Calculations on Au4Al3Ga5 (space group P-43m) with PBEsol yield a volume of 18 Å3/atom.

With MS2, we obtain for alpha-LiGaO2 (space group R-3m) a volume of 9 Å3/atom. In the lab, LiGaO2 (Pna21) shows a volume of 10.75 Å³/atom (diffraction).

Calculations on hcp Zr (under 1.5 GPa) with EAM (force field) yield a volume of 23 Å3/atom. In the lab, Zr (P63/mmc) at ambient pressure shows a volume of 23.28 Å³/atom (diffraction).

Calculations on SiGe (space group P-3m1) ((0001) biaxial strain, ε = +3%) with PBE+D2 yield a volume of 22 Å3/atom.

Calculations on B1 NbC (-0.75% strain applied along the [001] axis) with LDA yield a volume of 11 Å3/atom. As measured, unstrained NbC (Fm-3m) has a volume of 11.16 Å³/atom (diffraction).

With PW91, we obtain for ZB InP a volume of 26 Å3/atom. Experiment gives it a volume of 25.03 Å³/atom (diffraction).

Calculations on sphalerite (ZnS) ((001) biaxial strain, ε = +3%) with optB88-vdW yield a volume of 20 Å3/atom. Experiment gives unstrained ZnS (F-43m) a volume of 19.78 Å³/atom (diffraction).

Calculations on α-Ta ((001) biaxial strain, ε = -0.5%) with PET-MAD-S 1.6 (machine-learned potential) yield a volume of 18 Å3/atom. When unstrained Ta (Im-3m) is measured, the volume is 18.06 Å³/atom (diffraction).

Calculations on rocksalt LaP (under 4 GPa) with rSCAN yield a volume of 27 Å3/atom. Experimentally, LaP (Fm-3m) at ambient pressure has a volume of 27.18 Å³/atom (diffraction).

Calculations on B2 MgAg (space group Pm-3m) (under 5 GPa) with r2SCAN yield a volume of 17 Å3/atom. In experiments on MgAg (Pm-3m) at ambient pressure, the volume is 18.00 Å³/atom (diffraction).

Calculations on fluorite-type PtGa2 (space group Fm-3m) with r2SCAN yield a volume of 17 Å3/atom. As measured, PtGa2 (Fm-3m) has a volume of 17.21 Å³/atom (diffraction).

With PET-OMAD-S (machine-learned potential), we obtain for YPd2Si2 (space group I4/mmm) a volume of 17 Å3/atom.